{"compound": "hexagonal GdPd2Al3", "space_group": "P6/mmm", "method": "HSE06", "volume [Å³/atom]": 17.7, "measured": "volume = 17.60 Å³/atom (diffraction)"}
{"compound": "tetragonal Y4Fe2TiO10", "space_group": "I4/mmm", "method": "r²SCAN", "largest spin moment on one atom [μB]": 3.700}
{"compound": "rhombohedral Al6N5As", "space_group": "R3", "method": "SevenNet-l3i5 (machine-learned potential)", "remark": "without LO-TO splitting", "highest zone-center phonon [cm-1]": 644}
{"compound": "cubic MgNbFeAl", "space_group": "F-43m", "method": "GGA-PBEsol", "shear modulus (Hill average) [GPa]": 64.17, "Young's modulus (Hill average) [GPa]": 168.4, "elastic constant C11 [GPa]": 210.0, "elastic constant C12 [GPa]": 119.2, "elastic constant C44 [GPa]": 80.90}
{"compound": "triclinic C20H17N3O3", "space_group": "P1", "system": "under 1 GPa", "method": "r2SCAN+D3(BJ)", "calculated smallest direct gap [eV]": 3.257}
{"compound": "NpAsTe", "space_group": "P4/nmm", "system": "+2% uniaxial strain along [001]", "method": "LDA", "density of states within about 0.2 eV of the Fermi level [states/eV per atom]": 2.939, "spin polarisation near the Fermi level [%]": 93.08, "largest spin moment on one atom [μB]": 3.540}
{"compound": "trigonal ordered Al0.5In0.5SiTe3", "space_group": "P312", "method": "HSE06+D3", "elastic constant C33 [GPa]": 18.63, "elastic constant C44 [GPa]": 5.13, "Poisson's ratio (Hill average)": 0.241}
{"compound": "trigonal Ag2CeN2", "space_group": "P-3m1", "method": "PET-OMat-S (machine-learned potential)", "formation energy [eV/atom]": -0.27}
{"compound": "orthorhombic Nb3CAs", "space_group": "Cmcm", "method": "GGA-PBEsol", "remark": "without LO-TO splitting", "highest zone-center phonon [cm-1]": 708}
{"compound": "tetragonal LaPtGaN", "space_group": "P4/nmm", "system": "under uniaxial strain of -1.2% in the [100] direction", "method": "GGA-PBEsol", "volume [Å³/atom]": 17.2}
{"compound": "ZrTiV3Ir", "space_group": "R3m", "method": "rMS-RPBEl", "density of states within about 0.2 eV of the Fermi level [states/eV per atom]": 0.549}
{"compound": "anti-La2O3-type trimagnesium dinitride", "system": "-3% equibiaxial strain in (11-20)", "method": "HSE06", "lattice constant a [Å]": 3.355, "lattice constant c [Å]": 5.475, "density [g/cm³]": 3.061, "mean distance to the nearest neighbour [Å]": 2.084, "shortest distance from Mg to its first shell of neighbours [Å]": 2.031, "longest distance from Mg to its first shell of neighbours [Å]": 2.413, "measured": "unstrained Mg3N2 (cubic, Ia-3): density = 2.71 g/cm³ (298 K)"}
{"compound": "rhombohedral In7NAs3P3", "space_group": "R3m", "method": "GGA-PBEsol", "formation energy [eV/atom]": -0.08}
{"compound": "rutile magnesium difluoride", "system": "-3% equibiaxial strain in (001)", "method": "GGA-PBEsol", "lowest optical phonon at the zone centre (negative if imaginary) [cm⁻¹]": 51.96}
{"compound": "rhombohedral Rb3VSeTe3", "space_group": "R3m", "method": "rSCAN", "calculated smallest direct gap [eV]": 0.939}
{"compound": "triclinic Ta2AgO6", "space_group": "P-1", "system": "using the V2AgO6 cell parameters", "method": "LDA", "remark": "doubtful: a missing or small moment may come from starting with too little spin, or none", "density of states within about 0.2 eV of the Fermi level [states/eV per atom]": 0.462}
{"compound": "trigonal InGa5P2Sb4", "space_group": "P3m1", "system": "+0.75% equibiaxial strain in (0001)", "method": "SOGGA", "volume [Å³/atom]": 26.5}
{"compound": "rhombohedral PbZnTe2", "space_group": "R3m", "system": "-1% equibiaxial strain in (0001)", "method": "SG4", "hole mass (harmonic mean over directions) [m_e]": 0.399}
{"compound": "monoclinic SnWSe4", "space_group": "P2/m", "method": "r2SCAN+rVV10", "density [g/cm³]": 7.091, "mean distance to the nearest neighbour [Å]": 2.565, "lattice constant a [Å]": 5.924, "lattice constant b [Å]": 3.595, "lattice constant c [Å]": 6.808, "β of the conventional cell [°]": 92.51}
{"compound": "tetragonal Nd2BiO2", "space_group": "I4/mmm", "method": "GGA-PBEsol", "formation energy [eV/atom]": -2.63}
{"compound": "monoclinic AgCu8", "space_group": "C2/m", "method": "PET-OMat-S (machine-learned potential)", "volume [Å³/atom]": 12.5}
{"compound": "tetragonal FeIr2Al4", "space_group": "P4/mmm", "method": "WC", "remark": "doubtful: it includes the strain energy of another functional's geometry", "formation energy [eV/atom]": -0.64}
{"compound": "monoclinic Ba2PbTeO6", "space_group": "C2/m", "method": "SevenNet-0 (machine-learned potential)", "remark": "without LO-TO splitting", "highest zone-center phonon [cm-1]": 608}
{"compound": "orthorhombic Cu2ZnPbTe4", "space_group": "Aem2", "method": "MACE-MPA-0 (machine-learned potential)", "bulk modulus [GPa]": 35}
{"compound": "UCuSb2", "space_group": "P4/nmm", "method": "PBEsol+SOC", "density of states within about 0.2 eV of the Fermi level [states/eV per atom]": 1.539, "largest spin moment on one atom [μB]": 1.740, "largest orbital moment on one atom, in size [μB]": 2.582}
{"compound": "CsZnP", "space_group": "P-6m2", "system": "-1.6% uniaxial strain along [1-100]", "method": "r2SCAN0+SOC", "volume [Å³/atom]": 27.9}
{"compound": "tetragonal CoPt2Ni9", "space_group": "P4/mmm", "method": "EAM (force field)", "bulk modulus [GPa]": 200}
{"compound": "orthorhombic LaCu4In", "space_group": "Cmmm", "system": "using the LaPd4In cell parameters", "method": "GGA-PBEsol", "density of states within about 0.2 eV of the Fermi level [states/eV per atom]": 0.485}
{"compound": "trigonal Ba2Li6In", "space_group": "P-3m1", "system": "under uniaxial strain of -3% in the [0001] direction", "method": "LDA", "volume [Å³/atom]": 26.1}
{"compound": "tetragonal ZnCoSe2", "space_group": "P-4m2", "method": "rVV10", "remark": "not the ground state", "volume [Å³/atom]": 21.7}
{"compound": "trigonal ordered Al0.5Ga0.5N", "space_group": "P3m1", "system": "under uniaxial strain of +2.4% in the [11-20] direction, other dimensions fixed", "method": "MACE-MPA-0+D3(BJ) (machine-learned potential)", "energy relative to the unstrained cell [meV/atom]": 6.700, "uniaxial stress, positive in tension [GPa]": 8.054}
{"compound": "KSrSb", "space_group": "P4/nmm", "method": "HSE06", "volume [Å³/atom]": 44.4}